| Crystal | Symmetry | System | observed | Theory | Result |
|---|---|---|---|---|---|
| Be$_3$LiNaO$_4$ | C2/m | - | - | r2SCAN | formation energy from the elements -2.47 eV atom⁻¹ |
| AlMg$_2$GeAs$_3$Te | P2$_1$ | - | - | HSE06 | calculated E$_g$ (direct) 1.13 eV; density 3.96 g/cm^3; energy above the convex hull of competing phases 79 meV/atom |
| BeIr$_5$Mg$_2$B$_2$ | P4/mbm | (110)-oriented surface | - | r2SCAN | surface energy σ 2.06 J/m2 |
| Ra2PO2N2H | Pnma | (001) surface | - | r2SCAN+rVV10 | semi-local DFT ionization potential (IP) 2.78 eV; semi-local DFT electron affinity (EA) -0.82 eV |
| Ti2Si2Se | P4/nmm | - | - | r2SCAN | formation energy from the elements -0.58 eV atom⁻¹ |
| Au$_2$Cu$_9$Ge | P4/mmm | - | - | r2SCAN | formation energy from the elements -0.01 eV atom⁻¹ |
| MgAg$_2$GeS$_4$ | I$\bar{4}$2m | - | - | r2SCAN | bulk modulus B$_0$ 61 GPa |
| ScLaO$_3$ | R3c | - | ScLaO3 (Pnma): volume = 13.31 Å³/atom (diffraction) | HSE06 | atomic volume 13.3 Å³/atom |